crystal  symmetry  case  method  remark  result  expt.
ScInO3  No. 161  -  PBEsol  without LO-TO splitting  highest zone-center phonon 624 cm-1  -
MoGeSi  No. 123  +1.5% (001) biaxial strain, out-of-plane dimension fixed  PBEsol  -  mean distance to the nearest neighbour 2.628 Å; shortest distance from Si to its first shell of neighbours 2.554 Å; longest distance from Si to its first shell of neighbours 2.723 Å  -
ReBiO4  No. 63  -1% [001] uniaxial strain  PET-MAD-S 1.6 (machine-learned potential)  -  energy relative to the unstrained cell 0.737 meV/atom; uniaxial stress, positive in tension -1.810 GPa  -
MnTe (manganese telluride)  No. 194  (0001) in-plane biaxial strain of +2%  AM05  -  volume 22 Å³/atom  unstrained MnTe (Fm-3m): volume = 26.73 Å³/atom (diffraction)